Calculated properties

When MnPdNi2 [P4/mmm] is calculated with HISS, the bulk modulus B is 112 GPa.
We ran WC on BiLaBa2O6 [R-3, No. 148] (remark: doubtful) and found that its hole eff. mass (directional harmonic avg.) is 4.103 m0.
Experiment gives GaCaN (P4/nmm) a volume of 16.05 Å³/atom (diffraction). We ran r2SCAN on GaCaN [P4/mmm, No. 123] and found that its average volume per atom is 16.4 Å³/atom.
When Rb2PdAsP [P21/m] (+2.4% biaxial strain in the (001) plane) is calculated with LDA, the theoretical energy gap is 0.89 eV.
When Al2SiSe [I-42d, No. 122] is calculated with LDA, the formation energy from the elements is -0.28 eV/atom.
We ran LDA on Nb2CSb [R-3m, No. 166] and found that its theoretical energy gap is 0.00 eV.
We ran AM05 on ZnSc2O4 [R3m, No. 160] and found that its electron effective mass is 0.80 m0.
When AuAgTa2Zr2 [P4mm, No. 99] is calculated with HSE06, the near-Fermi-level density of states (DOS, window half-width ≈ 0.4 eV) is 0.684 states/eV per atom and the energy relative to the composition-weighted average of ZrTaAg and ZrTaAu in their P4/nmm forms is -1.858 meV per atom.
We ran HISS on Cu3Li [Pmm2, No. 25] (in the unit cell of PdCu3) and found that its theoretical energy gap is 0.00 eV.
When CaSrNI [P-3m1, No. 164] (-1.5% (0001) biaxial strain) is calculated with vdW-DF-cx, the average volume per atom is 23.7 Å³/atom.
We ran GFN1-xTB (tight binding) on Al2Ga3P3As2 [Imm2, No. 44] and found that its bulk modulus B is 64 GPa.
Experiment gives unstrained FePt (P4/mmm) a volume of 13.70 Å³/atom (diffraction). We ran MEAM (force field) on L10 FePt [P4/mmm] (+2% uniaxial strain along [100]) and found that its average volume per atom is 13.4 Å³/atom.